(1 0 2) tetragonal AlZn<sub>2</sub>AgTe<sub>4</sub> surface in I-42m, #121; r2SCAN+rVV10; surface formation energy: 0.45 J m⁻²
ZrMoN2 in P63/mmc, neutral N vacancy, N-rich; DFT (r2SCAN); defect formation energy: 3.15 eV
(1 1 0) Mg6Cu16Si7-type Ni<sub>16</sub>Hf<sub>6</sub>Ge<sub>7</sub> surface; RPBE (remark: on the Hf2Ni8Ge3 side of (110), O next to Hf, H to Hf and Ni); RPBE energy barrier for H<sub>2</sub>O dissociation from the molecularly adsorbed state: 0.27 eV; RPBE transition-state energy for H<sub>2</sub>O dissociation: -0.53 eV
tetragonal Mg<sub>5</sub>SeS<sub>4</sub> in I4/mmm, #139; a fit to the RPA's screening (on r2SCAN's bands); range-separation parameter of the model dielectric function: 1.27 Å⁻¹
rhombohedral Zr<sub>2</sub>PSe<sub>2</sub> in R-3m, #166; r2SCAN+D4; rigidity modulus: 29 GPa; Young's modulus of elasticity: 72 GPa
orthorhombic PdSr<sub>3</sub>Sb<sub>2</sub> in Pnma, #62; DFT (r2SCAN); D<sub>calc</sub>: 5.27 g cm⁻³; E<sub>hull</sub> (compound itself excluded from the hull): -28 meV atom⁻¹; cohesive energy of the solid: 3.58 eV atom⁻¹
monoclinic Sn<sub>2</sub>HfF<sub>8</sub> in C2/m, #12; hybrid DFT (HSE06); calculated direct band gap: 5.39 eV
trigonal GaInAg<sub>2</sub>O<sub>4</sub> in P-3m1, #164; DFT (r2SCAN); calculated direct band gap: 1.71 eV
trigonal Ga<sub>3</sub>Ni<sub>13</sub>Ge<sub>6</sub> in P3<sub>1</sub>21, #152; DFT (r2SCAN); D<sub>calc</sub>: 8.87 g cm⁻³; E<sub>hull</sub> (compound itself excluded from the hull): 4 meV atom⁻¹; cohesive energy of the solid: 4.50 eV atom⁻¹; density of states at the Fermi energy: 0.42 per eV per atom [experimental value: density = 8.74 g/cm³ (X-ray density, X-ray diffraction)]
Nb4NiSi in P4/mcc, (100) surface, no spin; DFT (r2SCAN); surface formation energy: 2.74 J m⁻²
(2 1 0) tetragonal TaHfN surface in P4/nmm, #129; DFT (PBEsol); surface formation energy: 2.48 J m⁻²
monoclinic PtTeSe in P2<sub>1</sub>/m, #11; r2SCAN+D4; D<sub>calc</sub>: 9.56 g cm⁻³; E<sub>hull</sub> (compound itself excluded from the hull): 19 meV atom⁻¹; density of states at the Fermi energy: 0.30 per eV per atom
MgNb2O6 in Pbcn; DFT (r2SCAN); atomic volume: 11.3 Å³/atom [experimental value: volume = 11.31 Å³/atom (diffraction)]
tetragonal In<sub>3</sub>CuAs<sub>2</sub>Se<sub>2</sub> in P-4m2, #115, Ni<sub>i</sub>; the study of a defect (r2SCAN+rVV10, against HSE06's band edges); ΔE<sub>f</sub> of the defect at midgap under optimal growth conditions for its formation: 1.61 eV; interstitial formation energy at mid-gap (elemental reference): 1.21 eV
orthorhombic Sn<sub>3</sub>Ti<sub>7</sub>O<sub>20</sub> in Cmmm, #65, Nb<sub>Sn</sub>; the study of a defect in HSE06 (with r2SCAN's lattice and size correction); donor level below the CBM (HSE06): 0.28 eV; depth of the deepest CTL from the closest band edge (HSE06 hybrid functional): 0.28 eV
tetragonal intermetallic Ti$_{3}$Tc$_{2}$Zn in P4/mmm, (001)-oriented surface; DFT (r2SCAN); surface formation energy: 1.76 J m⁻²